DFT results

* Co3ZnGa2 (P6/mmm): r2SCAN meta-GGA average volume per atom 14 Å³ per atom
* AgGaTe2 (I-42d): HSE06+D3 average volume per atom 29 Å³ per atom; vs experiment: volume 29.51 Å³/atom (diffraction)
* Sr4V4O11 (Pm): r2SCAN+U average volume per atom 12 Å³ per atom
* CoNi6Al (P4/mmm): r2SCAN meta-GGA average volume per atom 11 Å³ per atom
* HgTi3N2 (P63/mmc): r2SCAN meta-GGA average volume per atom 13 Å³ per atom
* SrGa2S4 (Cccm): r2SCAN meta-GGA average volume per atom 24 Å³ per atom
* Y2MoO6 (P4_2/mnm): r2SCAN meta-GGA average volume per atom 13 Å³ per atom; vs experiment: Y2MoO6 (C2/c): volume 12.70 Å³/atom (diffraction)
* Re2Co3Al (Cmmm), NM calculation: r2SCAN meta-GGA average volume per atom 12 Å³ per atom